Computed values

Fe3Co2Pt in P2/m, monoclinic; PET-OMat-S (machine-learned potential); average volume per atom: 12.4 Å³/atom
KTlBr2(11-20) slab in P-3m1, trigonal, d_slab = 6.8 Å; PBE; calculated bandgap: 2.87 eV
Mo4CoPtNi2 in P4/mmm; LDA; near-Fermi-level density of states (DOS, window half-width ≈ 0.4 eV): 0.959 states/eV per atom; largest local spin magnetic moment μ_spin: 0.000 μ_B
Co2NiSi6 in P-3m1, trigonal; PBEsol; a-axis lattice constant: 3.774 Å; lattice parameter c: 9.192 Å
Hf5C3N2 in C2/m, monoclinic, substitutional O impurity at the C site (site 1 of 2), 1 of 9 replaced; r2SCAN; a-axis lattice constant: 5.631 Å; lattice parameter b: 3.251 Å; lattice parameter c: 13.37 Å; average distance from the dopant site to its 6 nearest neighbors: 2.386 Å; lattice volume change on a per-atom basis: -0.384 %
HfZrSe4 in R-3m, rhombohedral; MACE-MPA-0 (machine-learned potential); average volume per atom: 22.0 Å³/atom
Cs4Au7Sn2 in R-3m; r2SCAN; a-axis lattice constant: 6.931 Å; lattice parameter c: 29.68 Å; ρ: 8.665 g/cm³; mean nearest-neighbour distance: 2.977 Å; average distance from Cs to its 17 nearest neighbors: 3.977 Å; vs experimental value: a = 6.844, c = 29.233 Å (structure determination)
D022 Mn3Ga in I4/mmm, tetragonal; PBEsol; a-axis lattice constant: 3.726 Å; lattice parameter c: 6.951 Å; vs experimental value: a = 3.91, c = 7.1 Å (tetragonal)
TiSi in Cmmm, orthorhombic, neutral B in an interstitial position, Si-rich environment, 32 atoms per supercell; PET-MAD-S 1.6 (machine-learned potential); formation enthalpy: -0.05 eV
eta-AuSn4(001) slab in Ccce, orthorhombic, d_slab = 13.3 Å; PBE; specific surface energy: 0.44 J m-2
CsFe2As2 in I4/mmm, tetragonal, substitutional Si impurity at the As site, 1 of 10 replaced; PBEsol; substitutional energy: 0.92 eV
CoSb3 skutterudite, neutral missing Sb atom, Sb-rich environment, 32 atoms per supercell; PBEsol (remark: doubtful); formation enthalpy: 3.17 eV
CuBiO3 in R-3c; SevenNet-l3i5 (machine-learned potential); average volume per atom: 13.9 Å³/atom
RuRh in P4/mmm, tetragonal; PBEsol+D3(BJ)-ATM (remark: doubtful); enthalpy of mixing ΔH_mix with respect to pure Fm-3m ruthenium and Fm-3m rhodium: -6.693 meV atom⁻¹
Ga3Al2P3As2 in R3m, rhombohedral; LDA; min. optical phonon freq. at Γ (imag. as negative): 53.11 cm^-1
3C-SiC; HSE06@PBE; calculated bandgap: 2.28 eV; vs experimental value: band gap 2.4 eV (cubic 3C zincblende)
Zn2SeTe in R3m, (11-20) surface, 6.2 Å film; PBEsol; electron affinity χ: 3.79 eV
Mo3Si5C8 in P3m1, trigonal, substitutional N impurity at the C site (site 4 of 8), dopant: N, 12.5%; r2SCAN; a-axis lattice constant: 3.060 Å; lattice parameter c: 21.95 Å; average distance from the dopant site to its 4 nearest neighbors: 1.942 Å; lattice volume change on a per-atom basis: -1.708 %
Sn3Se2S4 in P-1, triclinic; LDA; CBM effective mass: 0.33 m_e
WSeTe, substitutional In impurity at the W site in a sheet, 1 of 12 replaced; PBEsol; largest local spin magnetic moment μ_spin: 0.123 μ_B
SiSe2 in C2/c, monoclinic, substitutional Fe impurity at the Si site, 1 of 12 replaced; LDA (remark: doubtful); calculated width of the largest electronic gap close to EF: 0.277 eV; vs experimental value: undoped SiSe2 (phase not stated): band gap 2.4 eV
Sn2GeSiO8 in Cmm2, orthorhombic, neutral missing Sn atom (site 2 of 2), cell size N_atoms = 24; PBEsol; net spin magnetization integrated over the cell: 3.966 μ_B; largest local spin magnetic moment μ_spin: 0.526 μ_B
GaS in R-3m, rhombohedral, 2D sheet, 2L; r2SCAN; electron affinity χ: 3.67 eV
HfZr3O8 in I-42m, tetragonal, neutral interstitial O, 24-atom supercell, elemental reference states; MACE-MPA-0 (machine-learned potential); formation enthalpy: 1.96 eV